{"formula": "CuK4As2", "sg": "R-3m, rhombohedral", "xc": "PET-OMat-S (machine-learned potential)", "shear modulus (Hill average) [GPa]": 7.62, "Young's modulus (Hill average) [GPa]": 19.63, "elastic constant C11 [GPa]": 26.58, "elastic constant C12 [GPa]": 10.22, "elastic constant C13 [GPa]": 7.47, "elastic constant C33 [GPa]": 36.13}
{"formula": "In3Ag", "sg": "P4/mmm, tetragonal", "xc": "MACE-MPA-0 (machine-learned potential)", "volume [Å³/atom]": 24.3}
{"formula": "ZnMg2O3", "sg": "P-3m1, trigonal", "xc": "DFT (r2SCAN)", "remark": "doubtful", "hole mass (harmonic mean over directions) [m_e]": 1.949}
{"formula": "Al2NP", "sg": "R3m, rhombohedral", "case": "(0001) biaxial strain, ε = +0.75%", "xc": "DFT (PBE)", "volume [Å³/atom]": 15.5}
{"formula": "NiNdSrO4", "sg": "Cmcm, orthorhombic", "xc": "PBE+U", "lattice constant a [Å]": 5.399, "lattice constant b [Å]": 12.42, "lattice constant c [Å]": 5.431}
{"formula": "ScAlB2N4", "sg": "Pm", "case": "-3% uniaxial strain along [001]", "xc": "DFT (PBEsol)", "energy relative to the unstrained cell [meV/atom]": 6.965, "uniaxial stress, positive in tension [GPa]": -8.450}
{"formula": "CrK2O4", "sg": "Cmcm, orthorhombic", "xc": "DFT (PBEsol)", "volume [Å³/atom]": 17.7, "observed": "CrK2O4 (Pnma): volume 16.84 Å³/atom (diffraction)"}
{"formula": "MoZrN2", "sg": "P-3m1, trigonal", "xc": "DFT (PBE)", "density of states within about 0.2 eV of the Fermi level [states/eV per atom]": 0.323}